Simulation summary

CuIrCa in Imma, compare: mixture; LDA; volume in the local-density approximation 16.14 Å3/atom; LDA-calculated formation enthalpy ΔH_f at 0 K -0.355 eV/atom; maximum local magnetic moment (LDA) 0.00 μB
AlMn5 in Cmmm, compare: mixture; LDA; volume in the local-density approximation 10.64 Å3/atom; LDA-calculated formation enthalpy ΔH_f at 0 K -0.028 eV/atom; maximum local magnetic moment (LDA) 1.95 μB
Y2C electride in R-3m, compare: elements; LDA; volume in the local-density approximation 21.65 Å3/atom; LDA-calculated formation enthalpy ΔH_f at 0 K -0.329 eV/atom; maximum local magnetic moment (LDA) 0.00 μB; vs experiment: volume = 22.71 Å³/atom (diffraction)
La31Bi in Pm-3m, compare: elements; LDA; volume in the local-density approximation 31.69 Å3/atom; LDA-calculated formation enthalpy ΔH_f at 0 K -0.061 eV/atom
β-Mn-type Re2Mo3C, compare: mixture; LDA; volume in the local-density approximation 13.27 Å3/atom; LDA-calculated formation enthalpy ΔH_f at 0 K -0.022 eV/atom
PbTe3 in P4/mmm, compare: mixture; LDA; volume in the local-density approximation 31.61 Å3/atom; LDA-calculated formation enthalpy ΔH_f at 0 K -0.144 eV/atom
Th5OsPt4 in I4/m, compare: mixture; LDA; volume in the local-density approximation 24.37 Å3/atom; LDA-calculated formation enthalpy ΔH_f at 0 K -0.978 eV/atom
MoSc2 in P4/nmm, compare: elements; LDA; volume in the local-density approximation 19.62 Å3/atom; LDA-calculated formation enthalpy ΔH_f at 0 K 0.008 eV/atom; maximum local magnetic moment (LDA) 0.00 μB
CuPdMg3 in Cmcm, compare: mixture; LDA; volume in the local-density approximation 16.01 Å3/atom; LDA-calculated formation enthalpy ΔH_f at 0 K -0.334 eV/atom
BaSi in Cmcm, compare: elements; LDA; volume in the local-density approximation 29.10 Å3/atom; LDA-calculated formation enthalpy ΔH_f at 0 K -0.520 eV/atom; vs experiment: volume = 30.97 Å³/atom (diffraction), formation enthalpy = -100 kJ/mol, or -0.519 eV per atom (give or take 0.03, by Knudsen effusion)
Ga7Ni3 in Im-3m, compare: structure; LDA; volume in the local-density approximation 14.02 Å3/atom; LDA-calculated formation enthalpy ΔH_f at 0 K -0.374 eV/atom
La3Sn in Pm-3m, compare: elements; LDA; volume in the local-density approximation 29.25 Å3/atom; LDA-calculated formation enthalpy ΔH_f at 0 K -0.532 eV/atom; maximum local magnetic moment (LDA) 0.00 μB; vs experiment: volume = 33.65 Å³/atom (diffraction)
SnAg2Sr2 in C2/c, compare: mixture; LDA; volume in the local-density approximation 25.65 Å3/atom; LDA-calculated formation enthalpy ΔH_f at 0 K -0.494 eV/atom
Nb2Cd2O7 in Fd-3m, compare: mixture; LDA; volume in the local-density approximation 12.28 Å3/atom; LDA-calculated formation enthalpy ΔH_f at 0 K -2.383 eV/atom; vs experiment: volume = 12.67 Å³/atom (diffraction)
Ba3Ir4In4 in I-43m, compare: mixture; LDA; volume in the local-density approximation 24.58 Å3/atom; LDA-calculated formation enthalpy ΔH_f at 0 K -0.341 eV/atom
Ni4ZrAs2 in P42/mnm, compare: elements; LDA; volume in the local-density approximation 12.60 Å3/atom; LDA-calculated formation enthalpy ΔH_f at 0 K -0.635 eV/atom; maximum local magnetic moment (LDA) 0.00 μB
Heusler AlZrPd2, compare: structure; LDA; volume in the local-density approximation 15.87 Å3/atom; LDA-calculated formation enthalpy ΔH_f at 0 K -0.835 eV/atom
MnHfSb2 in P-3m1, compare: elements; LDA; volume in the local-density approximation 20.39 Å3/atom; LDA-calculated formation enthalpy ΔH_f at 0 K -0.189 eV/atom; maximum local magnetic moment (LDA) 2.54 μB
Ce4Ni3Pt in Pmm2, compare: mixture; LDA; volume in the local-density approximation 19.51 Å3/atom; LDA-calculated formation enthalpy ΔH_f at 0 K -0.386 eV/atom; maximum local magnetic moment (LDA) 0.00 μB
NbHf4N5 in I4/m, compare: mixture; LDA; volume in the local-density approximation 11.00 Å3/atom; LDA-calculated formation enthalpy ΔH_f at 0 K -1.975 eV/atom
RhNiHf4 in F-43m, compare: elements; LDA; volume in the local-density approximation 17.62 Å3/atom; LDA-calculated formation enthalpy ΔH_f at 0 K -0.474 eV/atom
L12 Al3Ti in Pm-3m, compare: structure; LDA; volume in the local-density approximation 14.96 Å3/atom; LDA-calculated formation enthalpy ΔH_f at 0 K -0.388 eV/atom; vs experiment: Al3Ti (DO22, I4/mmm): formation enthalpy = -146.4 kJ/mol (298 K)
TaV2C in Cmcm, compare: mixture; LDA; volume in the local-density approximation 11.30 Å3/atom; LDA-calculated formation enthalpy ΔH_f at 0 K -0.436 eV/atom
Ga3CuTa2 in P63/mmc, compare: mixture; LDA; volume in the local-density approximation 14.07 Å3/atom; LDA-calculated formation enthalpy ΔH_f at 0 K -0.276 eV/atom
Pb2O3 in P21/c, compare: mixture; LDA; volume in the local-density approximation 14.89 Å3/atom; LDA-calculated formation enthalpy ΔH_f at 0 K -1.207 eV/atom; vs experiment: volume = 15.28 Å³/atom (diffraction), formation enthalpy = -491.7 kJ/mol (298 K)
C15 Ru2La in Fd-3m, compare: mixture; LDA; volume in the local-density approximation 17.88 Å3/atom; LDA-calculated formation enthalpy ΔH_f at 0 K -0.058 eV/atom; maximum local magnetic moment (LDA) 0.00 μB; vs experiment: volume = 19.05 Å³/atom (diffraction)
NiAs-type SnPt, compare: elements; LDA; volume in the local-density approximation 19.60 Å3/atom; LDA-calculated formation enthalpy ΔH_f at 0 K -0.597 eV/atom; vs experiment: volume = 19.91 Å³/atom (diffraction), formation enthalpy = -0.6071 eV/atom (298 K, direct calorimetry)
Hf3MgN4 in Pm-3m, compare: mixture; LDA; volume in the local-density approximation 10.88 Å3/atom; LDA-calculated formation enthalpy ΔH_f at 0 K -1.984 eV/atom
AlTa4C3 MAX phase, compare: mixture; LDA; volume in the local-density approximation 12.37 Å3/atom; LDA-calculated formation enthalpy ΔH_f at 0 K -0.661 eV/atom; vs experiment: volume = 12.64 Å³/atom (293 K, diffraction)
Zr3GeO8 in I-42m, compare: mixture; LDA; volume in the local-density approximation 10.59 Å3/atom; LDA-calculated formation enthalpy ΔH_f at 0 K -3.378 eV/atom; vs experiment: volume = 10.91 Å³/atom (diffraction)
In3MgSc5 in P63/mcm, compare: elements; LDA; volume in the local-density approximation 21.20 Å3/atom; LDA-calculated formation enthalpy ΔH_f at 0 K -0.450 eV/atom; maximum local magnetic moment (LDA) 0.00 μB
ZrCaGe2O7 in C2, compare: mixture; LDA; volume in the local-density approximation 12.97 Å3/atom; LDA-calculated formation enthalpy ΔH_f at 0 K -2.772 eV/atom